Li₄UO₅ (space group I4/m), +2.25% biaxial strain parallel to (001), zero out-of-plane strain by N12 → static dielectric constant ε0 18.0
Sc₂Co₃Si (space group P6₃/mmc) by DFT (PBEsol) → volume 13.1 Å^3/atom [measured: volume = 13.96 Å³/atom (diffraction)]